{"formula": "yttrium aluminum nitride Y3AlN4", "sg": "I4/mmm", "case": "Immm chemical order, 50% hetero-pairs", "xc": "PBEsol", "calculated band gap [eV]": 0.40}
{"formula": "zincblende ZnS", "observed": "band gap 3.67 eV (sphalerite)", "xc": "PBE0@PBE", "calculated band gap [eV]": 4.15}
{"formula": "hexagonal Na3Sb", "observed": "band gap 1.1 eV (hexagonal, Na3As type, n-type)", "xc": "r2SCAN", "calculated band gap [eV]": 0.99}
{"formula": "indium gallium aluminum nitride In2GaAl3N6", "sg": "P31m", "case": "+2.4% [0001] uniaxial strain", "xc": "HSE06@PBE", "calculated band gap [eV]": 2.31}
{"formula": "WTi3Si2Ge2", "sg": "Pmm2", "xc": "r2SCAN", "calculated band gap [eV]": 0.00}
{"formula": "InAlPBi", "sg": "R3m", "case": "(0001) biaxial strain, ε = -3%", "xc": "r2SCAN", "calculated band gap [eV]": 0.00}
{"formula": "SnSTe", "sg": "R3m", "xc": "r2SCAN", "calculated band gap [eV]": 0.00}
{"formula": "alpha-quartz BeF2", "case": "(0001) biaxial strain, ε = +0.75%", "xc": "PBEsol", "calculated band gap [eV]": 8.33}
{"formula": "hafnium zirconium titanium oxide HfZrTi2O8", "sg": "C222", "xc": "B3LYP", "calculated band gap [eV]": 4.03}
{"formula": "alpha-NiS", "sg": "P63/mmc", "observed": "band gap 0.15 eV (hexagonal NiAs-type, low-temperature phase, single crystal, optical reflectivity)", "xc": "HSE06", "calculated band gap [eV]": 0.00}
{"formula": "CuInPI", "sg": "I212121", "xc": "PBE", "calculated band gap [eV]": 0.28}
{"formula": "barium calcium osmium oxide Ba2CaOsO6", "sg": "Fm-3m", "xc": "r2SCAN", "calculated band gap [eV]": 0.00}
{"formula": "ordered MgSe0.5S0.5", "sg": "P-4m2", "xc": "r2SCAN+rVV10", "calculated band gap [eV]": 3.43}
{"formula": "cadmium zinc telluride CdZn2Te3", "sg": "C2221", "case": "(100) biaxial strain, ε = +0.75%", "xc": "HSE06@PBE", "calculated band gap [eV]": 1.70}
{"formula": "intermetallic LuMnCo", "sg": "Imma", "case": "in the ScMnCo lattice", "xc": "PBEsol", "calculated band gap [eV]": 0.00}
{"formula": "strontium scandium tantalum oxide Sr2ScTaO6", "sg": "Amm2", "xc": "vdW-DF", "calculated band gap [eV]": 1.47}